First-principles data

- Al2Ru [I4/mmm], +1% uniaxial strain along [110]: PET-OMAD-S+D3(BJ) (machine-learned potential) volume per atom 13 Å^3/atom
- wurtzite ZnTe [P6_3mc], +3% biaxial strain in the (11-20) plane: Stillinger-Weber (force field) elastic strain energy 12.85 meV per atom, avg. in-plane stress (+ = tension) 2.434 GPa
- Sr3GeS [Pm-3m]: PBEsol min. optical phonon freq. at Γ (imag. as negative) -46.68 cm^-1
- InAu6Sr2 [Fm-3m]: LDA calculated E_gap 0.0 eV
- CaZn3In [I4mm]: r²SCAN-L electronic density of states near the Fermi level (within about 0.2 eV) 0.421 states/eV per atom
- alpha-Np: r²SCAN θD from elastic constants 282.9 K [lab value: Debye temperature = 163 K (298 K, calorimetric)]
- W3NbS2Se6 [P-6m2]: rev-vdW-DF2 length of lattice vector a 3.301 Å, unit-cell edge length c 25.75 Å, mass per unit volume 8.082 g/cc, mean nearest-neighbour distance 2.519 Å
- α-NbO2 [I41/a], at 6 GPa: PET-MAD-S 1.6 (machine-learned potential) (remark: without LO-TO splitting) highest Γ-point phonon frequency 778 cm^-1
- Pt7Ge4 [Imm2]: PBEsol E_form -0.3 eV/atom
- cubic TiCaO3: r²SCAN length of lattice vector a 3.858 Å, mass per unit volume 3.930 g/cc, mean nearest-neighbour distance 2.089 Å [lab value: a = 3.81 Å (E2_1 (perovskite type)); TiCaO3 (perovskite, Pnma): density = 4 g/cm³ (approximate)]
- Zr2K2O5 [C2/m]: PBEsol volume per atom 18 Å^3/atom [lab value: Zr2K2O5 (Pnna): volume = 15.36 Å³/atom (diffraction)]
- Hf8SiC3 [R-3m]: SevenNet-l3i5 (machine-learned potential) (remark: without LO-TO splitting) highest Γ-point phonon frequency 616 cm^-1
- VCr3MgS8 [R3m]: PBEsol+DMFT largest lasting magnetic moment of any d shell in the paramagnetic regime 3.052 Bohr magnetons, largest instantaneous d-shell magnetic moment 3.287 Bohr magnetons
- C4H5BrClN3 [P-1], +4.5% biaxial strain in the (001) plane, other dimensions held: r²SCAN+D3(BJ) (remark: doubtful) harmonic average of the effective mass of holes over crystal directions 2.525 m₀
- AlO [Imm2], on the lattice of GaO: r²SCAN harmonic average of the effective mass of holes over crystal directions 1.377 m₀, GH 49.92 GPa, polycrystalline Young's modulus (Hill) 126.9 GPa, Poisson's ratio νH in the Hill approximation 0.271, longitudinal sound velocity vl (polycrystalline) 8.278 km/s
- Zn2Au2Pb3P4 [P-3m1], +1.2% shear strain between [11-20] and [0001]: r²SCAN calculated E_gap 0.0 eV
- CuNiPdY3Si3 [P-6]: r²SCAN electronic density of states near the Fermi level (within about 0.2 eV) 0.283 states/eV per atom
- In4GaAs3Bi2 [Imm2]: MACE-MPA-0 (machine-learned potential) volume per atom 26 Å^3/atom
- NiBaS3 [P6_3/mmc]: PET-OMAD-S (machine-learned potential) min. optical phonon freq. at Γ (imag. as negative) 37.73 cm^-1
- PbAgY [P6_3/mmc]: PBEsol E_form -0.4 eV/atom
- TaRu [P4/mmm], +0.75% uniaxial strain along [001]: PBEsol reflectivity at 589 nm 53.39 %, real refractive index (589 nm) 4.293, optical extinction coefficient at a wavelength of 589 nm 2.971, real refractive index (193 nm) 1.331, optical extinction coefficient at a wavelength of 193 nm 3.204
- Cs2CoSeSF [Cm]: HSE06 calculated minimum direct band gap 2.042 eV
- Ni2Au7 [P-31m], -0.5% uniaxial strain along [1-100]: SevenNet-l3i5 (machine-learned potential) elastic strain energy 0.098 meV per atom, tension-positive uniaxial stress -0.378 GPa
- 3R-WS2: r²SCAN+D3(BJ) calculated E_gap 1.2 eV [lab value: optical gap = 2.07 eV (3R)]